First-principles data

Crystal  Symmetry  System  observed  Functional  Volume [Å³/atom]
rutile-type WO2  -  at p = 1.5 GPa  WO2 (P21/c) at ambient pressure: volume = 11.09 Å³/atom (diffraction)  LDA  11
Gd2Rh3Al  R-3m  -  -  GGA-PBEsol  17
trigonal RhLiSe2  P-3m1  at p = 4 GPa  -  r2SCAN+rVV10  17
thortveitite-type In2Ge2O7  C2/m  -  volume = 12.54 Å³/atom (diffraction)  GGA-PBEsol  13